{"formula": "HfSi3O8", "sg": "C2", "case": "at 9 GPa", "xc": "PBEsol", "density [g/cm^3]": 5.716, "average nearest-neighbor distance ⟨d_NN⟩ [Å]": 1.662, "average distance from the Hf site to its 4 nearest neighbors [Å]": 2.071}
{"formula": "yttrium nickel germanide (YNiGe3)", "sg": "Cmmm", "measured": "a = 4.06, b = 21.529, c = 4.063 Å (SmNiGe3-type orthorhombic, powder XRD, on the paper's own axes)", "xc": "PBEsol", "density [g/cm^3]": 6.926, "average nearest-neighbor distance ⟨d_NN⟩ [Å]": 2.443, "a-axis lattice constant [Å]": 4.037, "b-axis lattice constant [Å]": 21.46, "cell parameter along the c axis [Å]": 4.045, "average distance from the Ge site to its 3 nearest neighbors [Å]": 2.383}
{"formula": "ordered InSb0.25P0.75", "sg": "P-43m", "xc": "PBEsol", "density [g/cm^3]": 5.092, "average nearest-neighbor distance ⟨d_NN⟩ [Å]": 2.595, "a-axis lattice constant [Å]": 6.035, "average distance from the In site to its 4 nearest neighbors [Å]": 2.615}
{"formula": "Al3AsP2", "sg": "P3m1", "xc": "PBEsol", "density [g/cm^3]": 2.840, "average nearest-neighbor distance ⟨d_NN⟩ [Å]": 2.382, "a-axis lattice constant [Å]": 3.915, "cell parameter along the c axis [Å]": 9.592, "average distance from the Al site to its 4 nearest neighbors [Å]": 2.398}